First-principles data

BeAlGeN3 [P-421m] | HSEsol | calculated least direct gap: 3.99 eV | calculated band gap with spin-orbit coupling: 3.97 eV | density: 4.41 g/cm³ | energy above competing phases: 55 meV/atom
Ag3 F12 La1 Y2 [No. 143] | HSE06 | calculated least direct gap: 4.79 eV | calculated band gap with spin-orbit coupling: 4.60 eV
Hf1 O2 [No. 60] | HSE06 | calculated least direct gap: 6.47 eV [experimental value: Hf1 O2 (monoclinic, P21/c): smallest direct gap = 5.61 eV (powder, 300 K, diffuse reflectance)]
O12 Sc2 W3 [No. 230] | HSE06 | calculated least direct gap: 5.79 eV
Cu2 Rb2 S4 Th1 [No. 12] | HSE06 | calculated least direct gap: 2.11 eV | density: 4.92 g/cm³
Ca3 Co1 Na1 O6 [No. 167] | HSE06 | calculated least direct gap: 1.91 eV
Eu1 O3 Ti1 [No. 140] | HSE06 | calculated least direct gap: 0.52 eV
LiAgZnGeO4 [Pc] | HSE06 | calculated least direct gap: 3.07 eV | calculated band gap with spin-orbit coupling: 2.60 eV
K4MgWN4 [I222] | HSE06 | calculated least direct gap: 3.36 eV
O5 S1 Ti1 [No. 62] | HSE06 | calculated least direct gap: 4.96 eV
Mg2SiO4 [R-3] | HSE06 | calculated least direct gap: 6.11 eV | density: 2.68 g/cm³ | energy above competing phases: 22 meV/atom [experimental value: Mg2SiO4 (forsterite, Pnma): band gap = 8.7 eV (300 K, normal-incidence specular reflectance); Mg2SiO4 (olivine, Pnma): density = 3.224 g/cm³]
Sr2PrSbO6 [P21/c] | HSE06 (remark: 4f levels left out) | calculated least direct gap: 5.66 eV